First-principles data

With r²SCAN+rVV10, we obtain for CaNi3B (space group #99) a density of states within about 0.2 eV of the Fermi level of 0.490 states/eV per atom.
Calculations on LaCo2Al (space group R-3m) with PET-OMat-S (machine-learned potential) yield a bulk modulus of 76 GPa.
With DFT (PBEsol), we obtain for Ti2Ta5Mo (space group I4/mmm) a density of 13.44 g/cm³, a mean distance to the nearest neighbour of 2.802 Å, a lattice constant a of 6.486 Å, a lattice constant c of 6.439 Å and a mean distance from the Mo site to its 8 nearest neighbours of 2.802 Å.
Calculations on kotulskite (PdTe) (space group #194) (+0.5% biaxial strain in the (0001) plane) with hybrid DFT (HSE06) yield a density of states within about 0.2 eV of the Fermi level of 0.395 states/eV per atom, a mean Fermi velocity of 6.848 10⁵ m/s, an energy relative to the unstrained cell of 0.611 meV/atom and a mean in-plane stress, positive in tension of 0.902 GPa.
Calculations on Ba3Ga2O6 (space group #139) with DFT (LDA) (remark: without LO-TO splitting) yield a top optical phonon of 600 cm-1.
With DFT (r2SCAN), we obtain for NaLiSeO4 (space group I-4) a volume of 14.7 Å³/atom.
Calculations on B2AsSb (space group #160) (on the lattice of B2PSb) with DFT (PBEsol) (remark: without LO-TO splitting) yield a top optical phonon of 740 cm-1.
Calculations on Al4P3As (space group P-4m2) (-0.8% uniaxial strain along [100]) with DFT (PBEsol) yield a volume of 21.0 Å³/atom.
Calculations on CdBi4Sb4Se (space group #160) with DFT (PBEsol) (remark: doubtful: it relaxed to a cell whose proportions differ from the given one's by over 8%) yield a computed band gap of 0.00 eV.
With hybrid DFT (HSE06), we obtain for anti-Ruddlesden-Popper Ca4P2O a computed band gap of 2.07 eV.
Calculations on PbSi5C6 (space group #157) with evGW0@r²SCAN yield a computed smallest direct gap of 3.194 eV.
Calculations on CsZnI3 (space group #36) with DFT (LDA) yield a shear modulus (Hill average) of 6.63 GPa, a Young's modulus (Hill average) of 17.05 GPa, a Poisson's ratio (Hill average) of 0.287, a longitudinal speed of sound in a polycrystal of 2.131 km/s and a transverse speed of sound in a polycrystal of 1.165 km/s.
With TASK, we obtain for YAlCl6 (space group #5) a computed band gap of 6.24 eV.
With PET-MAD-S 1.6 (machine-learned potential), we obtain for ordered Ga0.25Al0.75As (space group #160) a mean lattice thermal conductivity at 300 K of 43.18 W/(m K), a lattice thermal conductivity across the c axis at 300 K of 49.90 W/(m K) and a mean lattice thermal conductivity at 300 K with a single isotope of each element of 43.59 W/(m K).
As measured, unstrained Cu2ZnSnS4 (I-4) has a volume of 20.02 Å³/atom (293 K, diffraction). With rVV10, we obtain for Cu2ZnSnS4 (space group P-42m) (-3.6% biaxial strain in the (001) plane) a volume of 20.1 Å³/atom.
As measured, FePt (CuAuI type, P4/mmm) has an ordered moment of 2.8 μB (for Fe, 300 K, atomically ordered). With DFT (PBEsol), we obtain for FePt (space group #38) a density of states within about 0.2 eV of the Fermi level of 0.906 states/eV per atom, a spin polarisation near the Fermi level of -55.68 % and a largest spin moment on one atom of 2.911 μB.
With DFT (r2SCAN), we obtain for HfGaAl2 (space group #123) a phonon-limited resistivity at 300 K of 10.7 μΩ cm.
With DFT (r2SCAN), we obtain for Cs2AgBr (space group #123) a volume of 42.3 Å³/atom.
Calculations on InAl4AsSb4 (space group #160) (+1.5% uniaxial strain along [11-20]) with DFT (PBEsol) yield a volume of 29.1 Å³/atom.
Calculations on Zn2Ge2P2SbAs (space group P1) (+0.8% biaxial strain in the (001) plane) with hybrid DFT (HSE06) yield a computed smallest direct gap of 1.137 eV, an energy relative to the unstrained cell of 1.012 meV/atom and a mean in-plane stress, positive in tension of 0.879 GPa.
Calculations on SnMo3Se8 (space group #148) with DFT (PBEsol) yield a lowest optical phonon at the zone centre (negative if imaginary) of 46.37 cm⁻¹.
With DFT (PBEsol), we obtain for Ga2AlB2Sb5 (space group #160) (remark: without LO-TO splitting) a top optical phonon of 562 cm-1.
With hybrid DFT (HSE06), we obtain for NbNi (space group #123) a density of states within about 0.2 eV of the Fermi level of 0.568 states/eV per atom and a mean Fermi velocity of 7.482 10⁵ m/s.
Calculations on ZrIn2Si (space group #139) with PET-OMat-S (machine-learned potential) yield a shear modulus (Hill average) of 17.96 GPa, a Young's modulus (Hill average) of 49.97 GPa, an elastic constant C11 of 113.4 GPa, an elastic constant C12 of 73.99 GPa, an elastic constant C13 of 58.95 GPa and an elastic constant C33 of 89.52 GPa.
With PET-MAD-S 1.6 (machine-learned potential), we obtain for MnRe3Ga4Si4 (space group I4mm) (+1.5% uniaxial strain along [110]) (remark: without LO-TO splitting) a top optical phonon of 434 cm-1.
With MACE-MPA-0 (machine-learned potential), we obtain for BaMg2P2O8 (space group #147) a volume of 15.9 Å³/atom.
With DFT (r2SCAN), we obtain for CaTeO4 (space group P2/c) a mean distance from the Te site to its 6 nearest neighbours of 1.954 Å.
With hybrid DFT (HSE06), we obtain for Sc2O2Se (space group #164) (remark: doubtful: it includes the strain energy of another functional's geometry) an energy of formation of -3.16 eV/atom.
Calculations on CaZrGeO5 (space group #15) (-0.8% biaxial strain in the (001) plane) with HSE06+BSE yield a refractive index at 589 nm with excitons of 2.007.
Calculations on Zr2RuIn (space group #123) with revTPSS (remark: doubtful: it includes the strain energy of another functional's geometry) yield an energy of formation of -0.45 eV/atom.
With PET-OMAD-S (machine-learned potential), we obtain for Ni3C (space group R-3c) (+2% biaxial strain in the (10-10) plane) a volume of 9.6 Å³/atom.
With DFT (PBEsol), we obtain for Lu2BiSbO6 (space group #146) (+0.5% biaxial strain in the (0001) plane) (remark: without LO-TO splitting) a top optical phonon of 642 cm-1.